First-principles data

Task: estimate the PBEsol result for MoCl3 [R-3c] (remark: not the ground state; doubtful: two programs disagree under PBEsol).
Answer: maximum spin magnetic moment on a single atom 2.166 μB

Q: What does r2SCAN give for LuCuO₂ [R-3m, No. 166]?
A: The cell volume per atom is 15 Å³ per atom.

Task: estimate the r2SCAN+D4 result for InGa₄P₃As₂ [Imm2, No. 44].
Answer: electron band mass 0.09 m₀

Q: What does r2SCAN+SOC give for InGa3Sb4 [Pm]?
A: The cell volume per atom is 30 Å³ per atom.

Q: What does r2SCAN give for NiAu [P4/nmm, No. 129]?
A: The E_form is 0.1 eV atom⁻¹.

Q: What does PBEsol give for Ca3GeS4 [Pmm2]?
A: The lowest Γ-point phonon frequency excluding acoustic modes (imaginary reported as negative) is 68.62 1/cm.

Task: estimate the optB88-vdW result for TiNb₅Al₂C₄ [P3m1, No. 156].
Answer: D(E) averaged from about 0.4 eV below to about 0.4 eV above EF 0.328 states/eV per atom

Q: What does SCAN+rVV10 give for Hg2SnGeP4 [I-4]?
A: The cell volume per atom is 23 Å³ per atom.

Q: What does r2SCAN+D3(BJ) give for Ti₄S₂Se₅Te [P3m1, No. 156]?
A: The ρ is 4.949 g/cm^3, the average nearest-neighbor distance is 2.519 angstrom, the lattice parameter a is 3.524 angstrom, the cell parameter along the c axis is 24.27 angstrom and the average nearest-neighbor distance at the 6-coordinate Ti site is 2.542 angstrom.

Q: What does PBEsol give for Sb₃Te₂ [R-3m, No. 166]?
A: The computed Eg is 0.0 eV.

Task: estimate the r2SCAN result for CaVNiAs₂ [I-4m2, No. 119].
Answer: cell volume per atom 18 Å³ per atom

Q: What does PET-OMAD-S (machine-learned potential) give for CaAg₃Zn₂ [Cmmm, No. 65]?
A: The modulus of rigidity (Hill average) is 32.43 GPa, the Hill Young's modulus EH is 85.48 GPa, the Poisson's ratio (Voigt–Reuss–Hill average) is 0.318, the longitudinal sound speed in the polycrystalline material is 4.050 km s⁻¹, the transverse elastic wave velocity in the polycrystal is 2.092 km s⁻¹ and the ΘD (elastic) is 263.8 K.

Task: estimate the PET-MAD-S 1.6 (machine-learned potential) result for KIn₂F₇ [Cmmm, No. 65].
Answer: E_form -2.9 eV atom⁻¹

Task: estimate the LDA result for In2Al2PSb3 [P-4m2].
Answer: hole effective mass mh* harmonically averaged over directions 0.110 m₀

Q: What does optB86b-vdW give for Ti4CN2 [I4/mmm] (on the lattice of Hf4CN2)?
A: The D(E) averaged from about 0.2 eV below to about 0.2 eV above EF is 0.768 states/eV per atom.

Q: What does PBEsol give for Fe₄Ni₅ [I4/mmm, No. 139]?
A: The bulk modulus is 211 GPa.

Task: estimate the HISS result for Pt₃S₂Se₂Te₂ [P3m1, No. 156].
Answer: computed Eg 0.0 eV

Task: estimate the PET-OMat-S (machine-learned potential) result for RbMgAsBr5Cl [P1].
Answer: modulus of rigidity (Hill average) 6.23 GPa, Hill Young's modulus EH 16.26 GPa, maximum phonon frequency at Γ (simulation cell) 270.6 1/cm, alloy formation enthalpy from the P312 parent compounds RbMgAsCl₆ and RbMgAsBr₆ -0.266 meV/atom, Poisson's ratio (Voigt–Reuss–Hill average) 0.304 and longitudinal sound speed in the polycrystalline material 2.625 km s⁻¹

Q: What does vdW-DF3-opt2 give for SrZnO₂ [P3₁21, No. 152]?
A: The computed minimum direct energy gap is 2.236 eV.
When SrZnO2 (Pnma) is measured, the band gap is 3.95 eV (nanostructure, optical absorption edge).

Q: What does HISS+SOC give for VW2B2 [P4/mbm]?
A: The computed Eg is 0.0 eV.

Q: What does r2SCAN give for zinc-blende SiGe ((111) plane strained biaxially by +3.6%, remaining dimensions unchanged)?
A: The average nearest-neighbor distance is 2.425 angstrom, the d_min(Ge–first shell) is 2.425 angstrom and the longest Ge–neighbour distance in the first coordination sphere is 2.470 angstrom.

Task: estimate the PBEsol+U result for LaYV₂O₈ [I-4m2, No. 119] (remark: doubtful).
Answer: hole effective mass mh* harmonically averaged over directions 4.029 m₀

Q: What does PBEsol on HSE06 bands+SOC give for 2H-SnS₂ (strained +2.4% in shear between [0001] and [11-20])?
A: The orientation-averaged electron mobility at 300 K is 52.84 cm2/V·s.
When SnS2 (P-3m1) is measured, the electron mobility is 46 cm²/(V s) (single crystal, 298 K, n-type, vapor transport, annealed 500 C in sulfur).

Task: estimate the SevenNet-0 (machine-learned potential) result for Mg₃NSb [Pm-3m, No. 221].
Answer: cell volume per atom 17 Å³ per atom

Task: estimate the TASK result for KB₂NbO₆ [R-3, No. 148] (remark: doubtful).
Answer: electron band mass 1.40 m₀

Q: What does PBEsol+DMFT give for SrFe₂PAs [I4mm, No. 107]?
A: The largest screened d-shell local moment in the paramagnetic phase is 0.285 μB, the max. d-shell μ_inst is 1.744 μB and the quasiparticle mass renormalisation is 1.430.

Task: estimate the PBEsol result for CsGeP [P3m1, No. 156] (remark: doubtful: the gap is so narrow that the bands may be inverted).
Answer: hole effective mass mh* harmonically averaged over directions 0.263 m₀

Q: What does r2SCAN give for KYS₂ [P-3m1, No. 164] (lattice parameters set to KBiS₂ values)?
A: The average nearest-neighbor distance is 2.922 angstrom and the average nearest-neighbor distance at the 6-coordinate Y site is 2.797 angstrom.

Q: What does PET-MAD-S 1.6 (machine-learned potential) give for SrMgAl₄ [P6/mmm, No. 191]?
A: The lowest Γ-point phonon frequency excluding acoustic modes (imaginary reported as negative) is 102.1 1/cm.

Q: What does PBEsol give for MnFe₂S₄ [C2/m, No. 12] (remark: doubtful)?
A: The ρ is 5.475 g/cm^3, the average nearest-neighbor distance is 2.211 angstrom, the lattice parameter a is 11.04 angstrom, the lattice parameter b is 3.244 angstrom, the cell parameter along the c axis is 5.603 angstrom and the lattice angle β of the conventional cell is 116.9 degrees.

Task: estimate the PBEsol result for Zn₆S₅O [Pm, No. 6].
Answer: cell volume per atom 18 Å³ per atom

Q: What does HSE06 give for YSH [P6₃/mmc, No. 194] (-2% (11-20) biaxial strain)?
A: The computed Eg is 2.7 eV.